chalcopyrite AlCuS2 / DFT-LDA / cell volume per atom: 18 A^3/atom; vs experiment: volume = 18.38 Å³/atom (diffraction)
NiTiSi2 (Pmmn) / RPBE / cell volume per atom: 14 A^3/atom
GaTe (R3m) / PBE+D3(BJ) / cell volume per atom: 30 A^3/atom; vs experiment: GaTe (C2/m): volume = 29.94 Å³/atom (diffraction)
TaScO4 (Cmc21) / GGA-PBE / cell volume per atom: 13 A^3/atom